Computed values

Br substituting for O (next to 2 Ta) in TaNbO5 (Pm) (1 in 20) was studied in DFT (PBE) (remark: doubtful: it includes the strain energy of another functional's geometry), where its energy of substitution equals 4.42 eV.

The (11-20) surface of TaNbC (P3m1) (4.7 Å film) was studied in DFT (PBEsol), where its work function Φ equals 3.58 eV.

monoclinic cobalt monogermanide was studied in DFT (PBEsol), where its lattice constant a equals 11.53 angstrom, its cell parameter along the b axis equals 3.722 angstrom, its cell length c equals 4.874 angstrom, its ρ_calc equals 8.475 g/cm3, its average nearest-neighbor distance ⟨dNN⟩ equals 2.371 angstrom and its β (conventional cell) equals 99.60 deg. In the lab, it shows a = 11.65, b = 3.807, c = 4.945 Å (on the paper's own axes) and a density of 8.24 g/cm³ (Ni3Sn4 type, pycnometric).

a (11-20)-oriented barium disilicide surface (P6/mmm) (slab thickness = 8.1 Å) was studied in PET-OMAD-S (machine-learned potential), where its surface energy per unit area equals 0.47 J/m^2.

a (0001)-oriented ScCd3 surface (P63/mmc) (slab thickness = 12.0 Å) was studied in rev-vdW-DF2 (remark: doubtful: it includes the strain energy of another functional's geometry), where its surface energy per unit area equals 0.94 J/m^2.

A neutral vanadium-site vacancy (v_V) in HfTiVN3 (P3m1) (24-atom supercell) was studied in DFT (PBEsol), where its near-Fermi-level density of states (DOS, window half-width ≈ 0.4 eV) equals 0.419 states/eV per atom.

Within DFT (PBEsol), the (110) surface of FePtGa2 (P4/mmm) (4.2 Å film) (remark: doubtful) is found to have a surface energy per unit area of 1.52 J/m^2.

Within DFT (PBEsol), SnSi3Ge2N8 (Pm) is found to have a mean atomic volume of 11.9 Å^3/atom.